Calculated properties

Measurements on unstrained CsCl (Pm-3m) find a band gap of 8.4 eV (approximate, exciton absorption not clearly separated, optical absorption). hybrid DFT (HSE06) predicts that α-CsCl (Pm-3m, no. 221) ((001) biaxial strain, ε = +0.75%) has a calculated electronic band gap of 6.61 eV.

DFT (r2SCAN) predicts that ScAu2 (Fd-3m) (remark: without LO-TO splitting) has a highest Γ-point phonon frequency of 232 cm⁻¹.

SCAN predicts that Ru5Pt3 (P-6m2) (+2.4% biaxial strain in the (0001) plane, other dimensions held) has an electronic DOS in a window of about ±0.2 eV centered on the Fermi energy of 1.133 states/eV per atom.

In the lab, unstrained Fe0.5Co0.5 (alloy) shows an ordered moment of 2.9 μB (for Fe, neutron diffraction). DFT (PBE) predicts that intermetallic CoFe (P-6m2, no. 187) ((0001) biaxial strain, ε = -1.5%) has an electronic DOS in a window of about ±0.2 eV centered on the Fermi energy of 1.465 states/eV per atom, a mean magnitude of the group velocity on the Fermi surface of 2.414 10⁵ m/s, a spin polarisation near the Fermi level of -58.06 %, a highest spin magnetic moment among all atomic sites of 2.349 μ_B, a strain energy of 6.016 meV atom⁻¹ and a mean in-plane stress (negative in compression) of -5.262 GPa.

optB88-vdW gives yttrium tantalum oxide (Y<sub>3</sub>TaO<sub>7</sub>) (C222<sub>1</sub>, no. 20) (+2% strain applied along the [010] axis) a hole effective mass (harmonic mean over directions) of 1.829 mₑ.

rigid-ion Morse (force field) gives BaSrTi2O6 (Amm2) (+4.5% biaxial strain in the (001) plane) (remark: doubtful) a strain energy of 49.70 meV atom⁻¹ and a mean in-plane stress (negative in compression) of 13.21 GPa.

Experimentally, unstrained Si3N4 (P63/m) has a volume of 10.39 Å³/atom (150 K, diffraction). DFT (PBE) gives willemite-II Si<sub>3</sub>N<sub>4</sub> ((111) biaxial strain, ε = -1%) a V/N of 9.6 Å^3/atom.

DFT (PBE) predicts that lanthanum palladium copper oxide (La<sub>4</sub>PdCuO<sub>8</sub>) (C2/m, no. 12) has a formation enthalpy of -2.44 eV/atom.

DFT (PBEsol) gives ordered Ge<sub>1.5</sub>Si<sub>1.5</sub>N<sub>4</sub> (Cc, no. 9) ((100) biaxial strain, ε<sub>∥</sub> = -1.5%, ε<sub>⊥</sub> = 0) a mean NN distance of 1.754 Å, a shortest bond length from N to its first coordination sphere of 1.720 Å and a d<sub>max</sub> from N to its first coordination shell of 1.845 Å.

HSE06@PBE gives ordered Cd<sub>0.5</sub>Zn<sub>0.5</sub>Te (P3m1, no. 156) a calculated electronic band gap of 1.57 eV.

DFT (PBE) predicts that Pb<sub>2</sub>HgB<sub>2</sub>O<sub>6</sub> (R-3m, no. 166) (remark: doubtful) has a hole effective mass (harmonic mean over directions) of 2.094 mₑ.

rigid-ion Morse (force field) gives Li2MgGeO4 (C2/m) a lowest Γ-point phonon frequency excluding acoustic modes (imaginary reported as negative) of 193.3 cm⁻¹.